Simulation summary

Task: estimate the rev-vdW-DF2 result for kesterite-type copper zinc tin sulphide.
Answer: lattice constant a 5.438 Å and lattice constant c 10.871 Å
When Cu2ZnSnS4 (I-4) is measured, a = 5.455, c = 10.85 Å.

Q: What does PBE+D3 give for aluminium arsenide (AlAs)?
A: The volume is 23 Å³/atom.
In the lab, it shows a volume of 22.67 Å³/atom (diffraction).

Q: What does r²SCAN give for cubic perovskite rubidium calcium trifluoride?
A: The elastic constant C33 is 121 GPa, the elastic constant C44 is 20.9 GPa and the elastic constant C66 is 20.9 GPa.

Task: estimate the r²SCAN+rVV10 result for K2Mo3O10 (space group C2/c).
Answer: lattice constant a 13.835 Å, lattice constant b 7.788 Å, lattice constant c 8.843 Å and cell angle β 99.30 degrees